Ba2TiMnO6 (space group P4/mmm) by PET-OMat-S (machine-learned potential) (remark: not the ground state) → C44 109.8 GPa
MgZnSn2O6 (space group R3) by SevenNet-0 (machine-learned potential) → C44 38.56 GPa, isotropic Poisson ratio (VRH) 0.340, speed of sound (longitudinal, polycrystalline) 5.961 km s⁻¹, vt (polycrystal) 2.932 km s⁻¹, θD from elastic constants 430.2 K
rutile-type SiO2, at 8 GPa by MACE-MPA-0+D3(BJ) (machine-learned potential) → C44 253.1 GPa; vs lab value: SiO2 (stishovite (rutile structure), P42/mnm) at ambient pressure: C44 = 252 GPa (298 K)
B2 CoTi by DFT (PBE) (remark: doubtful) → C44 66.99 GPa, isotropic Poisson ratio (VRH) 0.322, speed of sound (longitudinal, polycrystalline) 6.145 km s⁻¹, vt (polycrystal) 3.151 km s⁻¹, θD from elastic constants 444.4 K; vs lab value: C44 = 68 GPa (rectangular parallelepiped resonance), Debye temperature = 400 K (from elastic constants, quoted from Siethoff)
RhPtAl2 (space group P4/mmm) by DFT (PBEsol) → C44 100.4 GPa, ħω_p (directional average) 6.330 eV, Drude ħω_p (ab-plane component) 7.116 eV, intraband plasma frequency ωp (E ∥ c) 4.352 eV, (ρλ)_avg over directions 9.831 10⁻¹⁶ Ω m², basal-plane ρλ 7.589 10⁻¹⁶ Ω m²
Cd2Mg3S3Se2 (space group R3m) by MACE-MPA-0 (machine-learned potential) → C44 13.86 GPa
GaAlAsSb (space group P3m1) by optB88-vdW → C44 26.59 GPa
Fe7Co3Pd3Ni (space group P4mm) by MACE-MPA-0 (machine-learned potential) → C44 110.6 GPa